DFT results

Within DFT (r2SCAN), O3-type sodium cobalt oxide is found to have a computed largest energy gap near the Fermi level of 1.705 eV and a computed E_gap (HOMO-LUMO) of 1.705 eV.
The (0001) surface plane of alpha-quartz silicon(IV) oxide (No. 154) (5.5 Å film) was studied in HSE06@PBE, where its electron affinity (EA) equals 4.21 eV. In the lab, SiO2 (amorphous) shows an electron affinity of 0.9 eV (298 K).
The (010) surface plane of ditantalum pentoxide (No. 65) (19.5 Å film) was studied in revPBE (remark: doubtful: it includes the strain energy of another functional's geometry), where its surface formation energy equals 0.37 J m⁻².
F_{O} (next to 4 Y) in O6ScY3 (No. 156) (1 in 18) was studied in DFT (PBEsol), where its lattice parameter a equals 3.593 Å, its c equals 11.36 Å, its average of the 4 shortest interatomic distances from the doping site equals 2.319 Å and its relative change in mean atomic volume equals 0.652 %.
InNa5Se4 (No. 11) was studied in vdW-DF-cx, where its V/N equals 26.7 Å^3/atom.
Within DFT (PBEsol), a (0001) film of Sb (about 11 Å thick, with Sn for the outermost Sb) is found to have a work function φ of 4.57 eV.
Within rVV10, vanadium oxymonochloride (No. 59) (under +1.5% of biaxial strain in the (001) plane) is found to have a lattice parameter a of 3.429 Å, a length of lattice vector b of 3.790 Å and a c of 7.696 Å. Experimentally, VOCl (orthorhombic Pmmn, paramagnetic) has a = 3.77, b = 3.297, c = 7.907 Å (150 K, neutron powder diffraction, on the paper's own axes).
A neutral Nb vacancy in Nb2CAs MAX phase (P63/mmc) (32-atom cell) was studied in AM05, where its density of states N(E) averaged over approximately EF ± 0.4 eV equals 0.297 states/eV per atom.
Within vdW-DF2, the (010) surface plane of molybdenum diphosphide (No. 36) (5.6 Å film) is found to have a density of states N(E) averaged over approximately EF ± 0.2 eV of 0.582 states/eV per atom.
Within DFT (r2SCAN), face-centered cubic platinum is found to have a density of states N(E) averaged over approximately EF ± 0.4 eV of 1.482 states/eV per atom.
Within DFT (r2SCAN), the (11-20) surface plane of wurtzite magnesium telluride (20.5 Å film) is found to have an electron affinity (EA) of 2.93 eV.
Within DFT (PBEsol), ordered Si2.5Ge0.5N4 (No. 166) is found to have a V/N of 8.6 Å^3/atom.
The (11-20) surface plane of AlB2-type yttrium diboride (6.5 Å film) was studied in DFT (PBE), where its computed E_gap equals 0.00 eV. Experiment gives bulk YB2 (P6/mmm) a band gap of 0 eV (metallic, no gap).
Ag_{Pd} in MnP-type palladium monosilicide (No. 62) (1 in 16) was studied in PET-OMat-S (machine-learned potential), where its substitutional energy equals 1.93 eV.
The (11-20) surface plane of N2NbSY (No. 187) (7.3 Å film) was studied in revPBE, where its electron affinity (EA) equals 4.60 eV.
The (10-10) surface plane of w-boron nitride (8.8 Å film) was studied in hybrid DFT (HSE06), where its computed E_gap equals 5.17 eV. Experiment gives bulk BN (phase not stated) a band gap of 6.0 eV.
The (010) surface plane of AlAsGaP (No. 26) (13.6 Å film) was studied in DFT (PBE) (remark: doubtful: it includes the strain energy of another functional's geometry), where its surface formation energy equals 0.54 J m⁻².
Within DFT (PBEsol), As2GaIn2P (No. 8) is found to have an elastic Debye temperature θD of 283.2 K.
Within WC, neutral V_{N} (next to 2 Hf and 4 Ti) in HfNTi (No. 65) (24-atom cell, from the pure elements) (remark: doubtful: it includes the strain energy of another functional's geometry) is found to have an E_form of 4.89 eV.
Neutral V_{In} (site 3 of 5) in ordered InP0.8As0.2 (No. 8) (30-atom cell) was studied in PBE+D3 (remark: doubtful: the moment doesn't fit the electron count, so bands are partly filled on this k-mesh), where its total spin magnetic moment of the cell equals 1.341 μB and its highest spin moment of any atom equals 0.178 μB.
Cl substituting for O (site 5 of 6) in MgZnO2 (P3m1) (1 in 18) was studied in DFT (PBE), where its computed largest energy gap near the Fermi level equals 1.341 eV and its computed E_gap (HOMO-LUMO) equals 0.000 eV. In the lab, Mg0.5Zn0.5O (alloy) shows a band gap of 4.5 eV (film, metastable solid solution).
Within r²SCAN+D4, Ga2La (No. 191) is found to have a density of states N(E) averaged over approximately EF ± 0.4 eV of 0.478 states/eV per atom.
Within DFT (PBE), the (11-20) surface of Ge2SiC (R3m) (7.1 Å film) is found to have a work function φ of 4.56 eV.
Nb2S3SeTe4W2 (No. 156) was studied in PET-OMat-S (machine-learned potential) (remark: doubtful: it includes the strain energy of another functional's geometry), where its ΔH_mix relative to WNbS2Te2 (P3m1) and WNbSe2Te2 (P3m1) equals 5.745 meV per atom.